## Cs2K4Fe2O5 in C2/m
r²SCAN+U results
atomic volume: 21.2 Å^3/atom
experimental value: volume = 21.66 Å³/atom (diffraction)

## Al5AuPtLa in Imm2
r²SCAN results
per-atom electron population of the occupied La(5d) states: 2.1
centre of gravity of the occupied La 5d states with respect to the Fermi energy: -2.70 eV
per-atom electron population of the occupied La(4f) states: 0.2
centre of gravity of the occupied La 4f states with respect to the Fermi energy: -1.64 eV
per-atom electron population of the occupied Pt(5d) states: 9.0
centre of gravity of the occupied Pt 5d states with respect to the Fermi energy: -4.62 eV

## Nb6O in C2/m
r²SCAN results
incompressibility: 198 GPa

## BaPt2BiSb in P21/m
r²SCAN+rVV10 results
calculated E_gap: 0.00 eV

## Al2V4O9 in C2/c
r²SCAN+U results
per-atom electron population of the occupied Al(3p) states: 0.6
barycentre of the filled part of the Al 3p band referenced to the valence band edge E_v: -6.05 eV
per-atom electron population of the occupied V(3d) states: 3.1
barycentre of the filled part of the V 3d band referenced to the valence band edge E_v: -2.52 eV
per-atom electron population of the occupied O(2p) states: 5.1
barycentre of the filled part of the O 2p band referenced to the valence band edge E_v: -4.69 eV

## Rb7H5S in Cmcm
r²SCAN+rVV10 results
conduction-band effective mass along a: 1.2 m_e
electron effective mass m_e* along the c direction: 2.2 m_e
electron effective mass m_e* along the b direction: 3.2 m_e

## Ga5ZnNi6 in Cmmm
r²SCAN results
ħω_p: 6.71 eV
root-mean-square Fermi velocity: 6.84 ×10⁵ m/s
ρλ: 7.69 ×10⁻¹⁶ Ω m²
minimum plasma energy ħω_p: 6.63 eV
ħω_p (max): 6.85 eV
ρλ product along the best axis: 7.39 ×10⁻¹⁶ Ω m²

## Ba2Sr3Zn2 in Cmmm
r²SCAN results
Ba-site V_zz: 1.32 ×10²¹ V/m²
Ba quadrupolar asymmetry parameter η_Q: 0.95
magnitude of the Ba quadrupole coupling constant: 7.50 MHz
highest ν_NQR(Ba): 4.28 MHz
Zn-site V_zz: 0.72 ×10²¹ V/m²
Zn quadrupolar asymmetry parameter η_Q: 0.22

## SnRh3La2 in R-3m
r²SCAN results
Fermi-level DOS projected onto La 5d orbitals (per eV per La atom): 0.43
Fermi-level DOS projected onto La 4f orbitals (per eV per La atom): 0.073
Fermi-level DOS projected onto Rh 4d orbitals (per eV per Rh atom): 0.36
Fermi-level DOS projected onto Sn 5s orbitals (per eV per Sn atom): 0.032
Fermi-level DOS projected onto Sn 5p orbitals (per eV per Sn atom): 0.37

## Co4MnTi5 in P4/mmm
r²SCAN results
density of states at the Fermi energy: 0.49 per eV per atom

## U3K4O10 in Cmmm
r²SCAN+U shifted to the HSE06 gap results
refractive index n_a at 589 nm: 1.98
refractive index at 589 nm for light polarized along b: 2.00
c-axis refractive index at 589 nm: 1.98

## InMgLaGe2 in P3m1
HSE06 results
calculated E_gap: 0.00 eV

## PtRb2SeS in Imm2
r²SCAN+rVV10 shifted to the HSE06 gap results
calculated onset–gap separation (E_onset − E_gap): 0.70 eV
optical absorption edge at 10 μm⁻¹ (direct transitions only): 3.32 eV
direct optical absorption coefficient α at λ = 589 nm: 0.00 per μm
ideal PCE at 0.5 μm absorber thickness (direct transitions only): 3.7 %

## Al7Cu5Sc in Imm2
r²SCAN results
E_f: -0.35 eV/atom

## Cu3EuPb2Sr2O8 in P4/mmm
r²SCAN+U results
energy above the convex hull: 6 meV atom⁻¹
density: 7.59 g/cm³
SOC-corrected formation energy: -1.855 eV/atom

## Ba5In2 in Ibam
r²SCAN results
modulus of rigidity: 10.1 GPa
elastic modulus (E): 25.0 GPa
negative ratio of transverse to axial strain: 0.23
density: 4.72 g/cm³
bulk modulus −V(∂P/∂V): 15.5 GPa
A^U: 0.07